Calculated properties

- tetragonal Hf2Mg2Zr (space group I4/mmm): GGA-PBEsol V/N 21.8 Å3/atom
- orthorhombic AlFe2Zr2 (space group Immm), uniaxial [100] strain of +3%: HSE12 (remark: without LO-TO splitting) top zone-centre optical mode 326 cm⁻¹
- InGa4As2Sb3 (space group Imm2), +1% biaxial strain in the (001) plane: r²SCAN unit cell dimension a 4.304 angstrom, lattice parameter b 21.57 angstrom, length of lattice vector c 5.982 angstrom, density 5.435 g/cc, average nearest-neighbor distance 2.554 angstrom, minimum first-shell distance around As 2.466 angstrom
- AgAuTe2 (space group P3m1): r²SCAN E_f 0.05 eV/atom
- monoclinic Ca3Ge2O8Sr (space group Pm): GGA-PBEsol electron band mass 0.38 m0
- orthorhombic AsN3Nb2Ta2 (space group Pmm2), +1.6% equibiaxial strain in (001): r²SCAN unit cell dimension a 3.032 angstrom, lattice parameter b 3.080 angstrom, length of lattice vector c 10.86 angstrom, density 10.88 g/cc, average nearest-neighbor distance 2.318 angstrom, minimum first-shell distance around N 2.278 angstrom
- cubic AgH6LiNaRh (space group F-43m): GGA-PBEsol E_f -0.22 eV/atom
- D022 Al3V, uniaxial [100] strain of +0.8%: r²SCAN calculated VBM–CBM gap 0.00 eV
- tetragonal CdMgSb4Sn2 (space group I-4): HSE calculated VBM–CBM gap 0.59 eV
- cubic CuRhSnTi (space group F-43m): MACE-MPA-0 (machine-learned potential) (remark: doubtful: the cell is unstable against strain in DFT) C11 155.5 GPa, C12 160.9 GPa, C44 72.66 GPa
- B20 MnSi: HSE (remark: doubtful; without LO-TO splitting) top zone-centre optical mode 417 cm⁻¹; vs experiment: highest zone-centre phonon = 447 cm⁻¹ (single crystal, 288 K, Raman scattering)
- tetragonal Ca2LaNiSr (space group P4/mmm): HSE V/N 36.9 Å3/atom
- triclinic KS3Sn (space group P-1): r2SCAN+D3(BJ) V/N 26.3 Å3/atom
- rhombohedral HfO3Pb (space group R3m): HSE unit cell dimension a 5.831 angstrom, length of lattice vector c 7.244 angstrom, density 10.13 g/cc, average nearest-neighbor distance 2.104 angstrom
- Ir2PdLi3 (space group Cmmm), on the lattice of Ir2PdZn3: HSE calculated VBM–CBM gap 0.00 eV
- In3GaPSb3 (space group R3m), at 0.5 GPa: HSE V/N 30.8 Å3/atom
- hexagonal C2InSeZr4 (space group P-6m2): GGA-PBEsol resistivity ρ at 300 K 17.7 μΩ cm
- tetragonal AgGaMn2Se4 (space group I-42m), in the AgCd2GaSe4 lattice: HSE calculated VBM–CBM gap 1.45 eV
- tetragonal AuBaGeSn2 (space group I4mm): SevenNet-l3i5 (machine-learned potential) Debye temperature Θ_D from the average sound velocity 116.2 K
- rhombohedral BaBi2Na4 (space group R-3m): r²SCAN lowest optical-branch frequency at the BZ center (negative for an imaginary mode) 43.91 cm⁻¹
- orthorhombic AgCu2PS4 (space group Pmn21), -0.8% equibiaxial strain in (001): r²SCAN unit cell dimension a 7.572 angstrom, lattice parameter b 6.218 angstrom, length of lattice vector c 6.212 angstrom, density 4.476 g/cc, average nearest-neighbor distance 2.178 angstrom, minimum first-shell distance around P 2.074 angstrom; vs experiment: AgCu2PS4 (Pmn21): a = 7.632, b = 6.292, c = 6.176 Å (single crystal, 293 K, single-crystal X-ray diffraction, on the paper's own axes)
- orthorhombic HfLiNO (space group Pmmn): SCAN+rVV10 electron band mass 0.58 m0
- Fe6Al3V2Si (space group Cmmm): MACE-MPA-0 (machine-learned potential) incompressibility 190 GPa
- rhombohedral C2TaZr (space group R3m), in the TaNbC2 lattice: BEEF-vdW calculated VBM–CBM gap 0.00 eV